When Hf5 N8 Nb1 Zr2 (Pm, monoclinic) is calculated with PBEsol, the formation energy is -1.89 eV per atom.
When the (110) surface plane of ordered W<sub>0.25</sub>Mo<sub>0.75</sub> (P4/mmm, tetragonal) (9.0 Å thin film) is calculated with PBE, the density of states within about 0.2 eV of the Fermi level is 0.910 states/eV per atom.
When Co1 Hf1 Ni1 Si2 (C2/m, monoclinic) is calculated with r2SCAN, the lattice constant a is 10.32 Å, the lattice constant b is 3.702 Å, the lattice constant c is 7.387 Å, the density is 8.884 g/cm³, the mean distance to the nearest neighbour is 2.353 Å and the β of the conventional cell is 111.1 °.
We ran PBEsol on a bismuth substitutional on tin (Bi<sub>Sn</sub>) (site 2 of 2) in ordered PbSn<sub>2</sub>Se<sub>1.5</sub>Te<sub>1.5</sub> (P2/m, monoclinic) (1 of 8 replaced) and found that its calculated gap between filled and empty levels is 0.000 eV.
We ran PBE on ordered Mg<sub>0.5</sub>Zn<sub>0.5</sub>O (R3m, rhombohedral) and found that its volume is 12.3 Å³ per atom.
We ran PBE on the neutral niobium vacancy (V<sub>Nb</sub>) in ordered Ta<sub>0.5</sub>Nb<sub>0.5</sub>N (Pmm2, orthorhombic) (supercell size: 32 atoms) and found that its mean outward shift of the defect site's first shell of neighbours is 0.105 Å and its largest shift of a host atom is 0.136 Å.
When rock-salt YbS (Fm-3m, cubic) is calculated with PET-OMat-S (machine-learned potential), the volume is 19.7 Å³ per atom. Experimentally, it has a volume of 22.87 Å³/atom (diffraction).
When the (010) surface of MgCdZn2O4 (Amm2) (3.9 Å film) is calculated with r2SCAN, the mean distance to the nearest neighbour is 1.942 Å, the distance between the film's outermost nuclei is 2.811 Å and the shortest distance between two atoms is 1.915 Å.
We ran SevenNet-0 (machine-learned potential) on Nb1 Se2 (R-3m, rhombohedral) (remark: doubtful: it includes the strain energy of another functional's geometry) and found that its formation energy is -0.80 eV per atom.
We ran PBEsol on CoNiZrTiO6 (R3) and found that its density is 5.587 g/cm³, its mean distance to the nearest neighbour is 1.969 Å, its lattice constant a is 5.166 Å, its lattice constant c is 13.61 Å, its mean distance from Ti to its 6 nearest neighbours is 1.984 Å and its mean distance from Zr to its 6 nearest neighbours is 2.107 Å.
We ran PBE on the (100) surface plane of ordered Al<sub>0.5</sub>Ga<sub>0.5</sub>As (P-4m2, tetragonal) (10.2 Å thin film) and found that its ionization energy is 5.12 eV.
We ran PBEsol on the (11-20) surface plane of N1 W1 (P6<sub>3</sub>mc, hexagonal) (4.3 Å thin film) and found that its mean distance to the nearest neighbour is 1.951 Å, its distance between the film's outermost nuclei is 3.120 Å and its shortest distance between two atoms is 1.923 Å.
We ran PET-OMat-S (machine-learned potential) on a zinc substitutional on indium (Zn<sub>In</sub>) in chalcopyrite CuInSe<sub>2</sub> (I-42d, tetragonal) (1 of 8 replaced) and found that its substitution energy is -0.09 eV.
When Si6 Ta2 Ti1 (C222, orthorhombic) is calculated with PBE, the density of states within about 0.2 eV of the Fermi level is 0.236 states/eV per atom.
When the (010) surface plane of Ag1 In1 S2 (Pna2<sub>1</sub>, orthorhombic) (12.3 Å thin film) is calculated with WC, the electron affinity is 4.82 eV.
We ran EAM (force field) on Ni5 Pt2 (R-3m, rhombohedral) and found that its elastic constant C44 is 57.88 GPa and its Poisson's ratio (Hill average) is 0.347.
When Na1 Ni1 Se2 (C2/c, monoclinic) is calculated with PBEsol, the lattice constant a is 6.872 Å, the lattice constant b is 9.867 Å, the lattice constant c is 5.289 Å, the density is 4.815 g/cm³, the mean distance to the nearest neighbour is 2.476 Å and the β of the conventional cell is 112.8 °.
We ran PBE on the (10-10) surface plane of ε-TaN (P-62m, hexagonal) (7.5 Å thin film) and found that its work function is 3.98 eV. Experiment gives TaN (phase not stated) a work function of 4.3 eV (film, approximate, gate metal).
We ran LDA on the neutral silicon vacancy (V<sub>Si</sub>) (next to 1 Mo, 5 Si and 4 W) in Mo1 Si6 W2 (Fmmm, orthorhombic) (supercell size: 27 atoms) and found that its density of states within about 0.4 eV of the Fermi level is 0.361 states/eV per atom.
When a (0001) film of Ag (t ≈ 7 Å, outermost Ag atoms replaced with Pd) is calculated with PBE, the calculated band gap is 0.00 eV.
We ran SCAN on CoNi4AlSi4 (Cmmm) and found that its density of states within about 0.4 eV of the Fermi level is 0.343 states/eV per atom.
When the (101) surface plane of Ge (I4/mmm, tetragonal) (10.3 Å film with H-terminated surfaces) is calculated with HSEsol, the ionization energy is 4.75 eV.
When the (100) surface plane of O6 Sn1 Sr2 Ti1 (I4/m, tetragonal) (11.3 Å thin film) is calculated with rigid-ion Morse (force field) (remark: doubtful), the surface energy is 1.68 J/m².
When C1 Si6 Sn1 (Pm, monoclinic) is calculated with PET-OMat-S (machine-learned potential), the volume is 18.8 Å³ per atom.
When the (110) surface of Sc4AlN5 (I4/mmm) (6.6 Å film) is calculated with r2SCAN, the ionization energy is 3.67 eV.
We ran PBE+D3(BJ) on a neutral O interstitial in trigonal Se (P3121) (27-atom cell, from the pure elements) (remark: doubtful: it includes the strain energy of another functional's geometry) and found that its formation energy is -0.25 eV.
When the (11-20) surface plane of Al2 Si2 Sr1 (P-3m1, trigonal) (4.2 Å thin film) is calculated with PBE, the electron affinity is 3.37 eV.
When the (100) surface plane of As2 Ni2 Sr1 (I4/mmm, tetragonal) (6.2 Å thin film) is calculated with SevenNet-l3i5 (machine-learned potential), the surface energy is 0.84 J/m².
We ran PBE on the (100) surface plane of Ga2 La1 Ni1 (Cmmm, orthorhombic) (8.5 Å thin film) and found that its surface energy is 1.14 J/m².
We ran PBE on the neutral germanium vacancy (V<sub>Ge</sub>) in rutile GeO<sub>2</sub> (P4<sub>2</sub>/mnm, tetragonal) (Ge-rich case, periodic cell with 24 atoms) and found that its formation energy is 10.87 eV.
When the neutral palladium vacancy (V<sub>Pd</sub>) (next to 9 Pd and 3 Pt) in Pd4 Pt1 (R-3m, rhombohedral) (supercell size: 35 atoms) is calculated with PBEsol, the mean outward shift of the defect site's first shell of neighbours is -0.046 Å and the largest shift of a host atom is 0.059 Å.
When the (110) surface of rock-salt ZnO (Fm-3m) (7.7 Å film) is calculated with BLYP, the work function is 4.90 eV. In the lab, ZnO (P63mc) shows a work function of 4.68 eV.